Computed values

Nb4Ti3Ta2 in Fmmm
functional: HSE06
calculated bandgap: 0.00 eV

pyrite-type PbO2 in Pa-3, (001) surface, 5.4 Å film
functional: HSE06
calculated bandgap: 1.59 eV
experiment: bulk PbO2 (β, P42/mnm): optical gap 1.7 eV

Co4As3PS4 in Cm
functional: r²SCAN
remark: doubtful: the gap is so narrow that the bands may be crossed or inverted
calculated bandgap: 0.10 eV

Co2Zr3Sc2 in P-1
functional: mBEEF
calculated bandgap: 0.00 eV

Hf3RuCu2 in P4/mmm
functional: PBEsol
calculated bandgap: 0.00 eV

YBa2O3F in P4/nmm
functional: HSE06
calculated bandgap: 4.94 eV

Fe4Pt4Ni5 in I4/m
functional: PBEsol
calculated bandgap: 0.00 eV

B2PSb in R3m, (11-20) surface, 5.2 Å film
functional: HLE16
calculated bandgap: 0.00 eV

Sn2SiTeSe2S in Cm
functional: HSE06
calculated bandgap: 1.48 eV

WSnS4 in Cm, sheet, 1 layer
functional: r²SCAN
calculated bandgap: 0.00 eV

Mo4AsP3 in Pm
functional: HSEsol
calculated bandgap: 0.00 eV

ZnCdMgTe3(010) slab in Imm2, 4.5 Å thick film
functional: r²SCAN+rVV10
calculated bandgap: 2.58 eV

Cu4MnS5(100) slab in I-4, 16.2 Å thick film
functional: HSE06
calculated bandgap: 0.00 eV

AlB2-type WB2
functional: rev-vdW-DF2
calculated bandgap: 0.00 eV
experiment: WB2 (P63/mmc): band gap 0 eV (metallic, no gap)

MoWC2 in Imm2
functional: r²SCAN
calculated bandgap: 0.00 eV
experiment: MoWC2 (hexagonal, P-6m2): band gap 0 eV (a metal, no gap)

SnInPd4Ca2, thin film exposing the (10-10) face, approximately 8 Å thick, with Mg on the outermost Ca sites
functional: HSE12s
calculated bandgap: 0.00 eV

ZrScP2 in P4/mmm
functional: HSE06
calculated bandgap: 0.00 eV

Ti6CO2(001) slab in Pnnm, 8.9 Å thick film
functional: r²SCAN
calculated bandgap: 0.00 eV

Sr3NaSb2H(010) slab in Immm, 12.2 Å thick film
functional: HSE06
calculated bandgap: 0.51 eV

Ta5Ga3 in I4/mcm, (101) surface, 11.3 Å film
functional: HSE12s
calculated bandgap: 0.00 eV

Al8Ag(001) slab in I4/mmm, 8.0 Å thick film
functional: HSE06
calculated bandgap: 0.00 eV

Al3Co2Nb in P4/mmm
functional: LDA
calculated bandgap: 0.00 eV

EuFCl in P4/nmm
functional: HSE06
calculated bandgap: 2.67 eV

MgYPdAg in F-43m, (110) surface, 21.6 Å film
functional: r²SCAN+D3(BJ)
calculated bandgap: 0.00 eV

In5AsSb4(11-20) slab in R-3m, 6.3 Å thick film
functional: HSE06
calculated bandgap: 0.00 eV

VPt3 in Pm-3m, (311) surface, 5.8 Å film
functional: HSE06
calculated bandgap: 0.00 eV

Pd3NbMg2(110) slab in P4/mmm, 10.3 Å thick film
functional: r²SCAN
calculated bandgap: 0.00 eV

ZrTaSnSe6 in Cm, sheet, 1 layer
functional: HSE06+D3(BJ)
calculated bandgap: 0.00 eV

GaZn3Cu(010) slab in Cmcm, 17.2 Å thick film
functional: HISS
calculated bandgap: 0.00 eV

InAgSTe(010) slab in Cc, 13.0 Å thick film
functional: HSE12
calculated bandgap: 2.13 eV

HgCd2S2Te(100) slab in I-4m2, 4.3 Å thick film
functional: vdW-DF3-opt1
calculated bandgap: 1.11 eV

Zn5Cu6Ge(001) slab in P2/m, 19.1 Å thick film
functional: vdW-DF3-opt1
calculated bandgap: 0.00 eV